According to DFT (r2SCAN), LiHf3Re2 [P-3m1] has a compression modulus of 163 GPa.
At the DFT (r2SCAN) level, LiTa4N3 [R-3m] shows a compression modulus of 192 GPa.
According to DFT (r2SCAN), YBiHf2O8 [P2] has a compression modulus of 126 GPa.
At the DFT (r2SCAN) level, TaV8Zn3Ga2C4 [P-6m2] shows a compression modulus of 173 GPa.
According to DFT (r2SCAN), cubic KTaO3 has a compression modulus of 209 GPa. When it is measured, the bulk modulus is 235 GPa (cubic perovskite, adiabatic).
At the DFT (r2SCAN) level, Ta2N3F [C2/m] shows a compression modulus of 164 GPa.
At the DFT (r2SCAN) level, V3CAs [Cmcm] shows a compression modulus of 201 GPa.
At the DFT (r2SCAN) level, Zn2GaTaN4 [Pmn21] shows a compression modulus of 172 GPa.
At the DFT (r2SCAN) level, Hf2B3 [Cmcm] shows a compression modulus of 231 GPa.
According to DFT (r2SCAN), ZnBe3O4 [I-42m] has a compression modulus of 202 GPa.
According to r2SCAN+rVV10, Lu6CuSn2 [P-62m] has a compression modulus of 70 GPa.
At the DFT (r2SCAN) level, Lu2Mo4Ga3C3 [Cmcm] shows a compression modulus of 168 GPa.
According to DFT (r2SCAN), Na3CuTa4O12 [Pm] has a compression modulus of 146 GPa.
At the DFT (r2SCAN) level, Nb6Ga3N2 [P63/mcm] shows a compression modulus of 190 GPa.
At the DFT (r2SCAN) level, Ta2Cr3Ge [P63/mmc] shows a compression modulus of 246 GPa.
According to DFT (r2SCAN), CdZnOS [Pca21] has a compression modulus of 89 GPa.
At the DFT (r2SCAN) level, HfTiFe2Sb2 [P-4m2] shows a compression modulus of 113 GPa.
According to DFT (r2SCAN), NaSi2N3 [P61] has a compression modulus of 187 GPa.
At the DFT (r2SCAN) level, K3W4O12 [Im-3m] shows a compression modulus of 234 GPa.
According to DFT (LDA), YGa3 [Pm-3m] has a compression modulus of 82 GPa.
According to DFT (r2SCAN), Ta4NiP [P4/nbm] has a compression modulus of 241 GPa.
According to DFT (r2SCAN), L12 Ti3Al has a compression modulus of 109 GPa. As measured, Ti3Al (P63/mmc) has a bulk modulus of 113 GPa.
According to DFT-PBEsol, Ta2W2Re [I4/mmm] has a compression modulus of 292 GPa.
At the DFT (r2SCAN) level, Fe5Co4Al [P4/mmm] shows a compression modulus of 193 GPa.